{"formula": "IrMgNd2O6", "sg": "P21/c", "xc": "r2SCAN shifted to the HSE06 gap", "RI at 589 nm (48° from the c axis)": 1.13, "refractive index at 589 nm for light polarized along b": 0.96, "refractive index for 589 nm light polarised at an angle of 13° to the a-axis": 1.31}
{"formula": "Mg3O4Zn", "sg": "Cm", "xc": "r2SCAN shifted to the HSE06 gap", "RI at 589 nm (3° from the c axis)": 1.72, "refractive index at 589 nm for light polarized along b": 1.72, "refractive index (589 nm, nearly ⊥ bc plane)": 1.73}
{"formula": "IrKN2Na2", "sg": "Pnnm", "xc": "r2SCAN shifted to the HSE06 gap", "index of refraction for a-polarized light (589 nm)": 2.36, "refractive index at 589 nm for light polarized along b": 2.47, "refractive index nc at 589 nm": 2.00}
{"formula": "Sr2MnHfS5", "sg": "Cmc21", "xc": "r2SCAN shifted to the HSE06 gap", "index of refraction for a-polarized light (589 nm)": 2.68, "refractive index at 589 nm for light polarized along b": 2.63, "refractive index nc at 589 nm": 2.48}
{"formula": "InO11P3Pb2", "sg": "P21/c", "xc": "r2SCAN shifted to the HSE06 gap with spin–orbit coupling", "refractive index at 589 nm nearly normal to the ab plane": 1.86, "refractive index at 589 nm for light polarized along b": 1.86, "refractive index for 589 nm light polarised at an angle of 3° to the a-axis": 1.88}
{"formula": "Co3O13P3Sr", "sg": "P21/m", "xc": "r2SCAN+U shifted to the HSE06 gap", "RI at 589 nm (34° from the c axis)": 2.07, "refractive index for 589 nm light polarised at an angle of 48° to the a-axis": 2.16, "refractive index at 589 nm for light polarized at 21° to b": 2.25}
{"formula": "Hg3BeSe4", "sg": "I-42m", "xc": "r2SCAN+rVV10 shifted to the HSE06 gap", "refractive index for 589 nm light polarised normal to the c axis": 3.20, "refractive index nc at 589 nm": 3.17}
{"formula": "GeO12Rb2W3", "sg": "C2", "xc": "r2SCAN shifted to the HSE06 gap", "refractive index at 589 nm for light polarized along b": 2.04, "RI at 589 nm (51° from the c axis)": 2.10, "refractive index for 589 nm light polarised at an angle of 18° to the a-axis": 2.13}
{"formula": "EuHIS", "sg": "P63mc", "xc": "r2SCAN+rVV10 shifted to the HSE06 gap", "refractive index for 589 nm light polarised normal to the c axis": 2.04, "refractive index nc at 589 nm": 1.98}
{"formula": "MnNbO6Ta", "sg": "P21212", "xc": "r2SCAN+U shifted to the HSE06 gap", "index of refraction for a-polarized light (589 nm)": 2.28, "refractive index at 589 nm for light polarized along b": 2.30, "refractive index nc at 589 nm": 2.22}
{"formula": "Na2CrO4", "sg": "Cmcm", "xc": "r2SCAN shifted to the HSE06 gap", "index of refraction for a-polarized light (589 nm)": 1.94, "refractive index at 589 nm for light polarized along b": 1.96, "refractive index nc at 589 nm": 1.95, "observed": "refractive index 1.765 (powder, at 589 nm, least principal value, grain immersion in white light)"}
{"formula": "Cs3NaHg2H8", "sg": "P-3m1", "xc": "r2SCAN shifted to the HSE06 gap", "refractive index for 589 nm light polarised normal to the c axis": 1.91, "refractive index nc at 589 nm": 1.90}